DFT results

Formula	Space group	Case	Functional	Remark	top zone-centre optical mode [cm⁻¹]	measured
α-TiPt	-	sheared by +1.12% between the [100] and [010] axes	HSE06 hybrid DFT	without LO-TO splitting	261	-
tetragonal RuIn2	P4/mmm, no. 123	-	GGA-PBEsol	without LO-TO splitting	231	-
cubic La6Al2NO	Fm-3m, no. 225	-	GGA-PBEsol	without LO-TO splitting	379	-
orthorhombic PbCd3SSe3	Pmm2, no. 25	-	DFT-LDA	without LO-TO splitting	264	-
tetragonal LiCu2VSe4	P-42m, no. 111	-	GGA-PBEsol	without LO-TO splitting	412	-
cubic TiMnRhGe	F-43m, no. 216	-	GGA-PBEsol	without LO-TO splitting	261	-
tetragonal Fe2Ni3	I4/mmm, no. 139	-	r2SCAN meta-GGA	without LO-TO splitting	297	-
cubic ScNi	Pm-3m, no. 221	-	PET-OMAD-S (machine-learned potential)	without LO-TO splitting	201	-
Sr2SnF8	C2/m	-	GGA-PBEsol	without LO-TO splitting	595	-
Cu2ZnSiS4	Pmn21	-0.75% biaxial strain in the (001) plane	GGA-PBEsol	without LO-TO splitting	517	-
tetragonal BaCaZnAu2	I-4m2, no. 119	-	PET-OMAD-S (machine-learned potential)	without LO-TO splitting	206	-
D022 vanadium trialuminide	-	-	GGA-PBEsol	without LO-TO splitting	392	-
tetragonal Mo2Al3	P4/m, no. 83	-	GGA-PBEsol	without LO-TO splitting	440	-
hexagonal columbium carbide	P-6m2, no. 187	-	HSE06 hybrid DFT	without LO-TO splitting	516	NbC (Fm-3m): zone-centre TO phonon = 17 THz, or 567 cm⁻¹ (zone-centre optical mode, TO and LO not distinguished)
cubic aluminium antimonide	-	sheared by +2.25% between the [110] and [001] axes	PET-OMAD-S (machine-learned potential)	without LO-TO splitting	313	unstrained AlSb (F-43m): highest zone-centre phonon = 319 cm⁻¹ (infrared reststrahlen reflectivity)
tetragonal BeZnSe2	I-42d, no. 122	-	r2SCAN meta-GGA	without LO-TO splitting	512	-
Hg2SeTe	R3m	+1.5% biaxial strain in the (11-20) plane	r2SCAN meta-GGA	without LO-TO splitting	163	-
trigonal elemental selenium	-	-	r2SCAN+D3(BJ)	without LO-TO splitting	235	highest zone-centre phonon = 29.5 meV (trigonal, A1 mode, Raman)
tetragonal argentous fluoride	I4/mmm, no. 139	lattice fixed to that of HgF	r2SCAN+rVV10	without LO-TO splitting	213	-
rhombohedral barium hafnium sulfide	R-3c, no. 167	-	MACE-MPA-0 (machine-learned potential)	without LO-TO splitting	412	-
orthorhombic GaAl2P3	Immm, no. 71	-	PET-OMAD-S (machine-learned potential)	without LO-TO splitting	311	-
hexagonal ZrSe	P-6m2, no. 187	lattice fixed to that of ZrTe	PET-MAD-S 1.6 (machine-learned potential)	without LO-TO splitting	178	-
cubic Co3NiMn4	Im-3m, no. 229	-	PET-OMat-S (machine-learned potential)	without LO-TO splitting	292	-
Pb2SeTe	R-3m	-	PET-OMat-S (machine-learned potential)	without LO-TO splitting	134	-
TaNO	I41md	-4.5% biaxial strain in the (001) plane	GGA-PBEsol	without LO-TO splitting	814	unstrained TaNO (P21/c): highest zone-centre phonon = 835 cm⁻¹ (powder, Raman at ambient conditions)
monoclinic CaBiS2Br	C2/m, no. 12	-	GGA-PBEsol	without LO-TO splitting	293	-
tetragonal YPt3P	P4mm, no. 99	-	r2SCAN meta-GGA	without LO-TO splitting	448	-
tetragonal SrPd2As2	I4/mmm, no. 139	-	HSE06 hybrid DFT	without LO-TO splitting	205	-
orthorhombic titanium orthosilicate	Cmmm, no. 65	-	rigid-ion Morse (force field)	without LO-TO splitting	953	-
ZrVSn	I4/mmm	-	HSE06 hybrid DFT	without LO-TO splitting	284	-
tetragonal trilithium niobate	I4/mmm, no. 139	-	GGA-PBEsol	without LO-TO splitting	683	-
tetragonal aluminium thiophosphate	I-4, no. 82	-	rev-vdW-DF2	without LO-TO splitting	523	-